thiogallate-type cadmium aluminum selenide, under biaxial strain of -0.8% in the (001) plane
functional: r2SCAN
computed energy gap: 2.7 eV
lab value: unstrained CdAl2Se4 (I-4): band gap = 3.08 eV (13 K, optical energy gap)

Rh3IrAl4 (P4/mmm, #123), at 5 GPa
functional: HSE12s
computed energy gap: 0.0 eV

Cd3Al2Se6 (R3, #146)
functional: evGW@r²SCAN
computed energy gap: 3.0 eV

La3YIn4 (P4/mmm, #123), uniaxially strained by +3% along [100]
functional: OFR2
computed energy gap: 0.0 eV

ZrHf4Co (P4/mmm), on the lattice of ZrTi4Co
functional: r²SCAN+rVV10
computed energy gap: 0.0 eV

LiVPtZn (F-43m, #216), lattice fixed to that of LiNbPtZn
functional: LAK
computed energy gap: 0.4 eV

Ga4AlP5 (R3m, #160), under biaxial strain of +1.6% in the (0001) plane
functional: r2SCAN
computed energy gap: 1.8 eV

Pb5Si8C (R3m, #160)
functional: r²SCAN+rVV10
computed energy gap: 0.0 eV

Sr2Pb4O4BrCl3 (P1, #1), under biaxial strain of -1% in the (001) plane
functional: r²SCAN+rVV10
computed energy gap: 2.7 eV

NaSrHgBi (F-43m, #216), -4.5% (001) biaxial strain, out-of-plane dimension fixed
functional: LDA
computed energy gap: 0.2 eV

Be2CuScTe4 (C2, #5)
functional: HSE06
computed energy gap: 2.4 eV

NiN4H6O4 (C2/m), at 6 GPa
functional: PBEsol+DMFT
computed energy gap: 1.7 eV